[HSE06 hybrid DFT] GeF₂ (space group No. 19): calculated min. direct gap = 5.63 eV, ρ = 3.26 g cm⁻³; vs measured: density = 3.64 g/cm³ (orthorhombic, 298 K)
[r2SCAN meta-GGA] Ca₃InAs₃ (space group No. 62): calculated min. direct gap = 1.13 eV
[HSE06 hybrid DFT] RbSrI₃ (space group No. 62): calculated min. direct gap = 5.01 eV
[r2SCAN meta-GGA] NbPO5 (space group P1), no spin: calculated min. direct gap = 2.47 eV
[HSE06 hybrid DFT] LiTaO₂ (space group No. 160): calculated min. direct gap = 2.75 eV
[HSE06 hybrid DFT] MgZn(CN2)2 (space group C2/m): calculated min. direct gap = 4.41 eV, ρ = 3.25 g cm⁻³
[HSE06 hybrid DFT] AlI₂Br (space group No. 36): calculated min. direct gap = 4.19 eV
[HSE06 hybrid DFT] AgBiO2 (space group P21/m): calculated min. direct gap = 2.95 eV
[HSE06 hybrid DFT] WO₃N₂H₄ (space group No. 154): calculated min. direct gap = 4.81 eV
[HSE06 hybrid DFT] Cs2TlScF6 (space group Fm-3m): calculated min. direct gap = 6.53 eV
[r2SCAN meta-GGA] BaLaF₅ (space group No. 160): calculated min. direct gap = 6.25 eV
[HSE06 hybrid DFT] Li₆Ca₅In₄Cl₂₀ (space group No. 147): calculated min. direct gap = 4.64 eV
[HSE06 hybrid DFT] columbite MgNb₂O₆: calculated min. direct gap = 5.20 eV; vs measured: optical gap = 4.2 eV (single crystal, 15 K, optical absorption edge)
[HSE06 hybrid DFT] SrB₄O₇ (space group No. 31): calculated min. direct gap = 9.66 eV
[HSE06 hybrid DFT] Zr₅F₁₆ (space group No. 126): calculated min. direct gap = 1.85 eV, ρ = 5.13 g cm⁻³
[HSE06 hybrid DFT] MgGePCl₃ (space group No. 6): calculated min. direct gap = 3.20 eV
[HSE06 hybrid DFT] Li₅BaF₇ (space group No. 159): calculated min. direct gap = 9.96 eV
[HSE06 hybrid DFT] SrTa₂N₄ (space group No. 13): calculated min. direct gap = 2.63 eV
[HSE06 hybrid DFT] Ag3SCl (space group R3): calculated min. direct gap = 1.95 eV
[PBE0] LuAlB₂O₆ (space group No. 15): calculated min. direct gap = 8.93 eV, ρ = 6.29 g cm⁻³
[HSE06 hybrid DFT] ordered Hg₀.₂₅Zn₀.₇₅Te (space group No. 121): calculated min. direct gap = 1.63 eV
[r2SCAN+rVV10] HgGaAlSe4 (space group I-4): calculated min. direct gap = 1.52 eV
[HSE06 hybrid DFT] Ca₇Mg₅Te₄O₂₄ (space group No. 81): calculated min. direct gap = 5.07 eV, calculated SOC-corrected band gap = 5.07 eV
[HSE06 hybrid DFT] KMoO3F (space group P21/m): calculated min. direct gap = 4.93 eV, ρ = 3.44 g cm⁻³, formation energy with respect to competing phases = 4 meV per atom